When a (112̄0)-oriented surface of Y-Rh-Zn compound Y₂RhZn₆ [P3̄m1, #164] (11.1 Å thick film) is calculated with DFT-PBEsol, the DOS near E_F (about ±0.2 eV) is 0.610 states/eV per atom. We ran DFT-r2SCAN on VRu3 [Pm-3m] and found that its DOS near E_F (about ±0.2 eV) is 1.111 states/eV per atom and its Fermi-surface average of v_F is 4.623 10⁵ m/s. We ran SOGGA on niobium pentoxide [P1̄, #2] and found that its calculated max. energy gap near E_F is 2.238 eV and its calculated ε(lowest unoccupied) − ε(highest occupied) is 2.238 eV. In the lab, Nb2O5 (phase not stated) shows a band gap of 3.4 eV (n-type). When a (101̄1)-oriented surface of Ni₂Se₃ (nickel selenide) [R3̄c, #167] (7.5 Å thick film) is calculated with AM05, the DOS near E_F (about ±0.2 eV) is 0.736 states/eV per atom. When Cu2ZnO4 [Fd-3m] is calculated with DFT-r2SCAN, the total magnetic moment per atom is 0.57 μB/atom. When the (110) surface of YRhGe [Pnma] (9.1 Å film) is calculated with HISS, the vacuum work function is 3.56 eV. When Ag₄ZnCdGe₂Se₆Te₂ [Pm, #6] is calculated with DFT (LDA) (remark: doubtful: it includes the strain energy of another functional's geometry), the E_mix (ref. Ag₂ZnGeSe₃Te and Ag₂CdGeSe₃Te, both Amm2) is 0.910 meV atom⁻¹. We ran DFT-HSE06 on a neutral missing O atom (site 1 of 3) in ferrous pyrophosphate [C2/m, #12] (33-atom supercell) and found that its calculated ε(lowest unoccupied) − ε(highest occupied) is 3.514 eV, its net spin magnetization integrated over the cell is 24 μB and its largest local spin magnetic moment μ_spin is 3.647 μB. When the (11-20) surface of YVN2 [P63/mmc] (7.7 Å film) is calculated with DFT-PBEsol (remark: doubtful), the surface energy is 2.27 J/m2. When the (100) surface of LaIr2GeSi [I4mm] (4.1 Å film) is calculated with DFT-r2SCAN, the DOS near E_F (about ±0.2 eV) is 0.495 states/eV per atom. We ran SevenNet-l3i5 (machine-learned potential) on F substituting for O (next to 2 Ir and 1 Ru) in RuIrO4 [Cmmm] (1 in 16) and found that its substitution energy E_sub is -0.57 eV. We ran PET-OMat-S (machine-learned potential) on Zr₄Fe₂As₃ (zirconium iron arsenide) [Amm2, #38] and found that its V/N is 17.3 Å³/atom. When a neutral Sn interstitial in MgTl2SnTe4 [I-42m] (32-atom cell, from the pure elements) is calculated with MS-B86bl (remark: doubtful: it includes the strain energy of another functional's geometry), the defect formation energy is 1.78 eV. When As substituting for O (2-fold site) in wolframite-type InVO4 [P2/c] (1 in 16) is calculated with DFT-PBEsol, the substitution energy E_sub is 4.28 eV. We ran DFT (LDA) on Y₂GaSnGe (yttrium gallium tin germanide) [Cm, #8] and found that its V/N is 22.3 Å³/atom. We ran DD-r²SCANH on M-YTaO4 [C2/c] and found that its calculated max. energy gap near E_F is 6.702 eV and its calculated ε(lowest unoccupied) − ε(highest occupied) is 6.702 eV. When YTaO4 (C2/c) is measured, the optical gap is 5.0 eV (single crystal, absorption edge from Tauc plots of polarized transmittance). We ran DFT-r2SCAN on Ra replacing Rb in CsRbAgSb (cesium rubidium silver antimonide) [P2₁/m, #11] (1/8 substitution) (remark: doubtful) and found that its net spin magnetization integrated over the cell is 0.248 μB and its largest local spin magnetic moment μ_spin is 0.021 μB. When Sr₆TeS₄Se [C2/m, #12] is calculated with DFT-r2SCAN, the V/N is 29.8 Å³/atom. When a neutral Sr interstitial in Sr-Ca-Y-Pd compound SrCa₂YPd [P4/mmm, #123] (30-atom supercell, elemental reference states) is calculated with DFT-PBEsol, the defect formation energy is 0.19 eV. We ran DFT-r2SCAN on the (001) surface of LaAl3O6 [C2/c] (5.4 Å film) and found that its conduction band minimum below the vacuum level is 1.44 eV. When CaSnN₂ (calcium tin nitride) [R3̄m, #166] is calculated with DFT-r2SCAN, the unit-cell parameter a is 3.314 Å, the unit-cell edge length c is 16.57 Å, the crystallographic density D_x is 5.902 g cm⁻³, the mean distance to the closest neighbouring atom is 2.312 Å and the shortest interatomic distance is 2.259 Å. When a 2D sheet of SiBiTe₃ [R3̄, #148] (2-layer-thick film) is calculated with DFT (LDA), the conduction band minimum below the vacuum level is 4.09 eV. We ran DFT (LDA) on the (101) surface of V5Cr4Ni [P4/mmm] (8.5 Å film) and found that its vacuum work function is 3.78 eV. When the (110) surface of La4Sc [I4/mmm] (5.1 Å film) is calculated with r²SCAN+SOC, the surface energy is 0.79 J/m2.